DFT results

B11 AgZr; GGA-PBEsol; density of states within about 0.2 eV of the Fermi energy 0.560 states/eV per atom; Fermi velocity averaged over the Fermi surface 4.957 10⁵ m/s; direction-averaged ω_p 4.591 eV; intraband plasma frequency ω_p (E ∥ ab) 4.696 eV; c-axis Drude plasma frequency 4.373 eV; (ρλ)_avg over directions 12.75 10⁻¹⁶ Ω m²
PdTe2 (P-3m1), -4.5% uniaxial strain along [11-20], other dimensions held; GGA-PBEsol; density of states within about 0.2 eV of the Fermi energy 0.461 states/eV per atom; Fermi velocity averaged over the Fermi surface 7.219 10⁵ m/s; direction-averaged ω_p 6.077 eV; E_strained − E_unstrained 19.54 meV atom⁻¹; σ (uniaxial, tension positive) -6.106 GPa [measured: PdTe2 (P-3m1): plasma energy = 4.5 eV (roughly, in the basal plane, at a low temperature, from the optical conductivity's spectral weight, on a single crystal)]
cubic LuH2 (Fm-3m, #225), in the unit cell of LaH2; GGA-PBE; density of states within about 0.2 eV of the Fermi energy 0.255 states/eV per atom; Fermi velocity averaged over the Fermi surface 6.163 10⁵ m/s
Ir, biaxial ε_∥ = +1.5%, (001) plane; GGA-PBE; density of states within about 0.2 eV of the Fermi energy 0.924 states/eV per atom; Fermi velocity averaged over the Fermi surface 7.837 10⁵ m/s; direction-averaged ω_p 10.55 eV; intraband plasma frequency ω_p (E ∥ ab) 10.61 eV; c-axis Drude plasma frequency 10.44 eV; (ρλ)_avg over directions 3.709 10⁻¹⁶ Ω m² [measured: Ir (Fm-3m): product of resistivity and mean free path = 3.8 10⁻¹⁶ Ω m² (film, 295 K, by Fuchs' model, Fuchs-Sondheimer fit of resistivity against thickness)]